Calculated properties

Within PBEsol, tetragonal lanthanum cobalt nickel phosphide (LaCoNiP2) (I-4m2, no. 119) (+1% biaxial strain in the (001) plane) is found to have a mean atomic volume of 15 Å3/atom. Within SevenNet-l3i5 (machine-learned potential), orthorhombic Mg2ZnCdTi2O8 (Imm2, no. 44) is found to have a mean atomic volume of 12 Å3/atom. Within MACE-MPA-0 (machine-learned potential), BaLa2SnO6 (R3) is found to have a mean atomic volume of 17 Å3/atom. tetragonal molybdenum digermanide (-3.6% uniaxial strain along [100]) was studied in MS-PBEl, where its mean atomic volume equals 15 Å3/atom. In experiments on unstrained MoGe2 (Pnma), the volume is 15.65 Å³/atom (diffraction). orthorhombic Cu2HgSiSe2S2 (Fmm2, no. 42) was studied in HISS, where its mean atomic volume equals 21 Å3/atom. Within r2SCAN, MoFeIr2 (I-4m2) is found to have a mean atomic volume of 14 Å3/atom. K2TlPO4 (Imm2) was studied in PBEsol, where its mean atomic volume equals 17 Å3/atom. monoclinic intermetallic Pt10InGa (C2/m, no. 12) was studied in OFR2, where its mean atomic volume equals 15 Å3/atom.